Simulation summary

CaIrO3-type MgGeO3, +2.25% uniaxial strain along [010] by GGA-PBEsol (remark: without LO-TO splitting) -> top zone-centre optical mode 724 cm^-1 [lab value: unstrained MgGeO3 (R-3): highest zone-centre phonon = 719 cm⁻¹ (powder, 293 K, Raman spectroscopy)]
HgZn3S2Se2 (Amm2) by WC -> directionally averaged hole effective mass (harmonic mean) 0.168 m_e
manganese iridium cobalt germanide MnIrCoGe (F-43m) by r²SCAN -> lowest optical-branch frequency at the BZ center (negative for an imaginary mode) 179.3 cm^-1
Ba2SeH2 (I4/mmm) by LDA -> Hill shear modulus 20.99 GPa, VRH Young's modulus 53.95 GPa, second-order elastic constant C11 87.60 GPa, second-order elastic constant C12 17.68 GPa, second-order elastic constant C13 25.62 GPa
Ca2SnSb2 (Immm) by r²SCAN -> ΔHf -0.8 eV atom⁻¹
Ge3Si6C (Cm), +1.5% uniaxial strain along [001] by GGA-PBEsol -> volume 19 Å³/atom
GeSi6C (P3m1), +1.5% biaxial strain in the (0001) plane, other dimensions held by HSE -> lowest optical-branch frequency at the BZ center (negative for an imaginary mode) 70.30 cm^-1
monoclinic ZnWO4, -2% uniaxial strain along [010] by AM05 -> strain energy Es 1.803 meV per atom, uniaxial stress (+ tensile, − compressive) -2.775 GPa